First-principles data

At the HISS level, Ti3VRh4 (I4/mmm) shows a net spin moment of 0.28 Bohr magnetons per atom.
According to DFT (PBEsol), SnBi₂Se₂Te₂ (Imm2) has an average volume per atom of 31.3 Å³/atom.
At the DFT (r2SCAN) level, LuGaB₂O₆ (R3̄) (+1.5% biaxial strain parallel to (0001)) shows a m_e* of 0.57 m0.
According to RPA@r2SCAN, COTe (R3m) has an E_f of -0.15 eV atom⁻¹.
According to DFT (PBEsol), LaGdNi₄Ga₂ (P6̄m2) (P = 8 GPa) has a net spin moment of 0.88 Bohr magnetons per atom.
According to DFT (PBEsol), cesium auride (Pm3̄m) (P = 2 GPa) has a unit-cell parameter a of 4.032 angstrom, a volumetric mass density of 8.359 g/cm^3, a mean nearest-neighbour distance of 3.491 angstrom, a shortest Cs nearest-neighbour distance of 3.491 angstrom, a longest Cs bond length in the first coordination shell of 3.491 angstrom and a relative volume change of -9.612 %. In the lab, CsAu (CsCl type, Pm-3m) at ambient pressure shows a density of 7.065 g/cm³. In the lab, CsAu (Pm-3m) at ambient pressure shows a = 4.258 Å (293 K, diffraction).
According to DFT (LDA), CoInPd₄ (Pm) has a net spin moment of 0.37 Bohr magnetons per atom.
At the PET-OMat-S (machine-learned potential) level, Ta3Ag (Cmmm) (at 8 GPa) shows a Hill-averaged shear modulus G_H of 60.88 GPa, a polycrystalline Young's modulus (Hill) of 165.7 GPa, a Poisson's ratio (Hill) of 0.360, a polycrystalline P-wave velocity of 4.223 km/s, a v_t (polycrystal) of 1.973 km/s and a Debye temperature derived from elastic moduli of 255.8 K.
At the DFT (PBEsol) level, GdPd₃B (Pm3̄m) shows a net spin moment of 1.42 Bohr magnetons per atom.
According to DFT (r2SCAN), La₂NiTiO₆ (R3̄) (remark: not the ground state; doubtful) has a hole eff. mass (directional harmonic avg.) of 0.895 m0.
According to DFT (r2SCAN), In₄GaAs₅ (R3̄m) has a unit-cell parameter a of 3.961 angstrom, a c-axis lattice parameter of 48.91 angstrom, a volumetric mass density of 6.772 g/cm^3 and a mean nearest-neighbour distance of 2.790 angstrom.
According to HSEsol, Co₆Mg₃Al₂Si (Immm) has an average volume per atom of 11.4 Å³/atom.
At the hybrid DFT (HSE06) level, BaSrGeS₄ (P2₁/m) (uniaxial ε_[100] = -2.4%, ε_⊥ = 0) shows a mean nearest-neighbour distance of 2.442 angstrom, a shortest S nearest-neighbour distance of 2.192 angstrom and a longest S bond length in the first coordination shell of 2.201 angstrom.
According to TM, K₂SeCl₂Br₄ (I4/m) has an average volume per atom of 28.9 Å³/atom.
At the DFT (PBEsol) level, BaSb3 (P21/c) (at 6 GPa) shows an average volume per atom of 27.7 Å³/atom.
According to DFT (r2SCAN), In₄GaP₄Sb (Imm2) has a v_t (polycrystal) of 2.599 km/s and a Debye temperature derived from elastic moduli of 290.4 K.
According to DFT (PBEsol), Cr (Im-3m) (+2.25% shear strain between [001] and [110]) has an electronic DOS in a window of about ±0.2 eV centered on the Fermi energy of 0.695 states/eV per atom, a mean carrier speed at the Fermi energy of 5.327 10⁵ m/s, an elastic strain energy of 1.715 meV atom⁻¹ and a τ_shear of 2.317 GPa.
According to hybrid DFT (HSE06), Ag4AlGa3Se8 (C2) has a m_e* of 0.13 m0.
At the hybrid DFT (HSE06) level, ScAl₂Ga₂N₅ (I4̄m2) (+1% biaxial strain parallel to (001)) shows a lattice strain Δd/d_0 of the (001) planes of -1.158 %.
At the DFT (r2SCAN) level, Li₅SbO₄ (C2/m) shows an average volume per atom of 11.0 Å³/atom.
At the MACE-MPA-0 (machine-learned potential) level, PtNi3Si2 (P-6m2) shows a lowest zone-centre optic mode frequency (negative when imaginary) of -111.8 cm⁻¹.
At the HSEsol level, zirconium germanate (P2₁/c) shows a calculated VBM–CBM gap of 4.22 eV.
At the DFT (PBEsol) level, TiCoSi (P-62m) (-1.5% biaxial strain in the (10-10) plane) shows a calculated VBM–CBM gap of 0.00 eV.
At the DFT (PBEsol) level, Hf5AlRh4 (P4/mmm) (at 1.5 GPa) shows an average volume per atom of 17.0 Å³/atom.